Calculated properties

- SiO₂ in #82: LDA volume 16 Å³/atom; vs experimental value: SiO2 (P3221): volume 12.55 Å³/atom (diffraction)
- Cd6TeS3Se2 in Cm: SevenNet-l3i5 (machine-learned potential) volume 29 Å³/atom
- MoRu in #187: r2SCAN volume 15 Å³/atom
- ScBSe₃ in #119: LDA volume 19 Å³/atom
- BaCuCoAs₂ in #119: PBE volume 21 Å³/atom
- Al5In3P2As2Sb4 in Cm: PBE+D3 volume 28 Å³/atom
- Mg8As4Br3Cl in R-3m: PBE volume 23 Å³/atom
- TaFe3 in Fm-3m: PET-OMat-S (machine-learned potential) volume 13 Å³/atom
- HfZrCl8 in P-1: rev-vdW-DF2 volume 27 Å³/atom
- Sc₃BiO₄Se₂ in #38: MACE-MPA-0 (machine-learned potential) volume 16 Å³/atom
- Rh₂CoNiTi₃Al in #38: PBEsol volume 13 Å³/atom
- HfSiGeN4 in Cm: PBEsol volume 11 Å³/atom
- fluorite-type PtAl2 in Fm-3m: PBEsol volume 17 Å³/atom; vs experimental value: volume 17.20 Å³/atom (diffraction)
- Pb₃ZrTi₂O₉ in #6: LDA volume 13 Å³/atom
- As₃PNb₄O₁₆ in #1: PBEsol volume 13 Å³/atom
- AlInO₃ in #161: PBEsol+D3(BJ) volume 10 Å³/atom
- Sr₄MgZnN₄ in #65: SevenNet-l3i5 (machine-learned potential) volume 20 Å³/atom
- rock-salt CsCl in Fm-3m: vdW-DF-C09 volume 40 Å³/atom; vs experimental value: volume 43.24 Å³/atom (diffraction)
- Sn₂PbSi₅ in #6: PBE volume 26 Å³/atom
- Fe₃NiB₂ in #42: PBEsol volume 9 Å³/atom
- TiNiGe in #62: LDA volume 13 Å³/atom
- SnGe in P63mc: PBEsol volume 29 Å³/atom
- Hf3MoW2N6 in P-62m: r2SCAN volume 11 Å³/atom
- LaCu2Si2 in I4/mmm: PET-OMAD-S (machine-learned potential) volume 17 Å³/atom
- Sn2GeSeTe2 in P3m1: PET-MAD-S 1.6 (machine-learned potential) volume 30 Å³/atom
- LaYBi₂Se₄ in #123: LDA volume 26 Å³/atom
- HfTi3N4 in P4/mmm: PET-OMAD-S (machine-learned potential) volume 10 Å³/atom
- Pb₃Sn₂S₂Se₃ in #166: PBE volume 28 Å³/atom
- NaLi₃Nb₄O₁₂ in #5: r2SCAN volume 12 Å³/atom
- zinc-blende InSb in F-43m: PET-OMat-S (machine-learned potential) volume 36 Å³/atom; vs experimental value: volume 34.12 Å³/atom (diffraction)
- MgCaO₂ in #166: MACE-MPA-0+D3(BJ) (machine-learned potential) volume 11 Å³/atom
- Zn₄Se₂STe in #6: PBEsol volume 23 Å³/atom